Simulation summary

At the DFT-r2SCAN level, Ba4Ru3O10 in Cmce shows a G-modulus of 48.6 GPa, a tensile modulus of 127 GPa, a Poisson ratio of 0.31, a density ρ of 6.69 g cm⁻³, a bulk modulus B of 108 GPa and a universal anisotropic index of 0.05. Measurements on Ba4Ru3O10 (Cmce) find a bulk modulus of 113.3 GPa (X-ray diffraction to 5.4 GPa).